Calculated properties

| Formula | Symmetry | Method | Atomic volume [A^3/atom] | observed |
|---|---|---|---|---|
| calcium tungsten oxide (CaWO4) | I41/a | PBEsol | 13 | volume 13.03 Å³/atom (diffraction) |
| beta-gallia | C2/m | optB88-vdW | 11 | volume 10.44 Å³/atom (273 K, diffraction) |
| B19 TiPd | Pmma | PBE+D3 | 15 | TiPd (Pm-3m): volume 16.08 Å³/atom (diffraction) |
| LiGaS2 | Pna21 | vdW-DF-cx | 20 | volume 20.01 Å³/atom (diffraction) |
| chalcopyrite AgAlS2 | I-42d | B3LYP | 22 | volume 20.80 Å³/atom (diffraction) |
| CsCl-type ammonium chloride | P-43m | optB88-vdW | 9 | - |
| NaLiHSiB3O8 | P21/c | PBEsol, at 300 K with vibrations, on the crystal relaxed again in that | 10 | volume 9.90 Å³/atom (298 K, diffraction) |
| Na2MnGe2Se6 | I4/mcm | LDA | 24 | volume 26.19 Å³/atom (153 K, diffraction) |
| Pt2B | P63/mmc | revPBE+D3 | 12 | - |
| phosphorus pentaselenide (P2Se5) | P21/c | vdW-DF2 | 31 | volume 26.97 Å³/atom (295 K, diffraction) |
| CeOs4P12 | Im-3 | MS2 | 15 | - |
| GdPd3 | Pm-3m | AM05 | 17 | volume 16.98 Å³/atom (diffraction) |